Simulation summary

Crystal	Symmetry	Theory	Remark	Theoretical VBM–CBM gap [eV]	experiment
triclinic Tb5V2O12	P-1	HSE	4f levels left out	1.73	-
tetragonal La3Pd12Sn	P4/mmm	r²SCAN	-	0.00	-
FrCo5Se8	C2/m	HSE	-	0.41	-
TlCeCoS3	P21/m	HSE	-	1.51	-
monoclinic Li3SmDy2Se6	C2/m	HSE	4f levels left out	2.29	-
PbCl2-type barium chlorobromide	Pnma	r2SCAN+rVV10	-	4.89	-
tetragonal DyOI	P4/nmm	HSE	4f levels left out	4.45	-
orthorhombic K2TlNpO5	Immm	HSE	-	2.75	-
tetragonal germanium oxide	I41/amd	r²SCAN	-	3.29	GeO2 (rutile, P42/mnm): band gap = 4.68 eV (10 K, optical absorption)
Rb2UNbO6	Fm-3m	r2SCAN+U	-	2.36	-
tetragonal NaInSnF6	P42nm	HSE	-	4.83	-
LiHg2AlS4	I-4	HSE	-	2.46	-
rhombohedral Na2HF	R-3m	HSE	-	4.78	-
cubic NaAg3HfSe4	P-43m	HSE	-	2.14	-
chalcopyrite silver aluminum diselenide	I-42d	GW (G₀W₀@r2SCAN)	-	2.60	band gap = 2.55 eV
tetragonal Ca2YbBN3	P4/mmm	r²SCAN	-	0.00	-
trigonal CaHg(SO4)2	P-3m1	HSE	-	4.18	-
orthorhombic C7H5N5O3	Pnma	HSE	-	2.45	-
Rb2Cd2InCl7	I4/mmm	HSE	-	3.56	-
monoclinic Li3PuCl7	Cm	r2SCAN+U	-	1.15	-
orthorhombic ScMgAg3	Cmcm	r²SCAN	-	0.00	-
tetragonal CaIn2Sb	P4/mmm	r2SCAN+rVV10	-	0.00	-
monoclinic MnSi2O5	C2/c	HSE	-	5.35	-
orthorhombic C5H5NO4S	P212121	HSE	-	5.17	-
Ba2AuInTe5	Cmc21	HSE	-	0.00	-
monoclinic Cu2HgSnTe3Se	Cm	HSE	-	0.30	-
trigonal Ba2Fe2AlF11	P32	r2SCAN+U	-	3.26	-
orthorhombic La2CuAg3	Pmm2	r²SCAN	-	0.00	-
Ba3TaAs3O	Pnma	HSE	-	1.64	-
triclinic LiGeSe2	P-1	HSE	-	2.06	band gap = 2.08 eV (UV-visible-NIR diffuse reflectance)
hexagonal CaYPt4Sn2	P-6m2	r²SCAN	-	0.00	-
monoclinic NaSr2LaS4	P2/m	HSE	-	2.61	-